- NTi, +2% axial strain in the [001] direction: PBE+D3(BJ)-ATM (remark: without LO-TO splitting) top optical phonon 537 cm-1
- Al2GaN3 (I-4m2): r2SCAN meta-GGA calculated band gap 3.89 eV; vs experimental value: Al2GaN3 (alloy, P63mc): band gap = 4.87 eV (film, optical transmittance and reflectance)